We ran LAK on pyrite-type MnTe₂ and found that its volume is 30.2 Å³ per atom. Experimentally, MnTe2 (Pa-3) has a volume of 27.89 Å³/atom (diffraction).